Simulation summary

## Li6PO5I (F-43m)
BEEF-vdW results
remark: doubtful
harmonic average of the effective mass of holes over crystal directions: 4.042 m_0

## delafossite AlAgO2 (R-3m), uniaxial strain ε = -1.5% along [11-20]
HSE06 results
atomic volume: 10.9 Å3/atom
measured: unstrained AlAgO2 (P63/mmc): volume = 11.09 Å³/atom (diffraction)

## MgAl2O4 (Cmcm)
HSE06 results
calculated bandgap: 7.15 eV

## beta-MoSi2 (P6222)
HSE06 results
atomic volume: 13.2 Å3/atom
measured: MoSi2 (I4/mmm): volume = 13.42 Å³/atom (diffraction)

## NbCs2I6 (Fm-3m)
PBEsol results
heat of formation: -1.17 eV atom⁻¹

## Sn2Ag6Ca (P4/mmm)
PBEsol results
atomic volume: 20.7 Å3/atom

## Ru5NbC4 (P4/mmm)
LAK results
atomic volume: 11.4 Å3/atom

## SnIn2STe2 (P3m1)
optPBE-vdW results
atomic volume: 30.3 Å3/atom

## ordered Ta0.25Nb0.75W0.5Mo1.5 (Immm), at a pressure of 6 GPa
r2SCAN results
atomic volume: 16.0 Å3/atom

## AlPt2 (I4/mmm)
HSE06 results
DOS within ~0.2 eV of E_F: 0.258 states/eV per atom
average Fermi velocity: 12.10 10⁵ m/s

## GaCu2CoSc4 (R-3m)
PBEsol results
lowest optical phonon frequency at Γ (imaginary shown as negative): 83.15 cm^-1

## Cu3Pt (Pmm2)
r2SCAN results
atomic volume: 12.7 Å3/atom

## SnPd6Hf (P4/mmm)
PET-OMat-S (machine-learned potential) results
atomic volume: 16.3 Å3/atom

## MnLiI4 (P2/m)
rev-vdW-DF2 results
magnetic moment: 0.67 μ_B/atom

## Ni2PtRu6 (P-3m1), at a pressure of 1.5 GPa
LDA results
DOS within ~0.2 eV of E_F: 1.277 states/eV per atom

## AgCo3Ru (R3m)
PBEsol results
magnetic moment: 0.94 μ_B/atom

## SnGe2C3Si2 (P1), ε_biax = +2.4% in the (001) plane, all other strains zero
r2SCAN0 results
calculated bandgap: 1.30 eV

## C16F8I2 (P21/c), at 2 GPa
r2SCAN+D3(BJ)-ATM results
atomic volume: 13.4 Å3/atom
measured: C16F8I2 (P21/c) at ambient pressure: volume = 15.33 Å³/atom (123 K, diffraction)

## Sn2AgPd2Au (P3m1)
PET-OMat-S (machine-learned potential) results
remark: without LO-TO splitting
highest-frequency Γ mode without LO–TO splitting: 141 cm^-1

## FeS (P-6m2)
PET-OMat-S (machine-learned potential) results
remark: not the ground state
VRH shear modulus G: 51.65 GPa
Hill Young's modulus E_H: 134.6 GPa
elastic constant C11: 174.2 GPa
elastic constant C12: 87.24 GPa
elastic constant C13: 64.47 GPa
elastic constant C33: 250.2 GPa

## TiMnCl6 (R-3), [11-20], [0001] shear strain component = +3.38%
HSE06 results
mean NN distance: 2.360 Å
shortest Ti–neighbor distance in the first coordination shell: 2.336 Å
longest Ti–neighbour distance in the first coordination sphere: 2.343 Å

## Al8Ta2W (C2/m), uniaxial strain ε = -2% along [001]
r2SCAN results
atomic volume: 15.4 Å3/atom

## MnHg3S2Te2 (R-3m)
PBEsol results
magnetic moment: 0.58 μ_B/atom

## LaZn3Al (I4mm), -1.6% uniaxial strain along [110]
r2SCAN results
cell parameter a: 4.316 Å
length of lattice vector c: 10.51 Å
ρ: 6.142 g/cm³
mean NN distance: 2.681 Å
shortest Al–neighbor distance in the first coordination shell: 2.521 Å
longest Al–neighbour distance in the first coordination sphere: 2.564 Å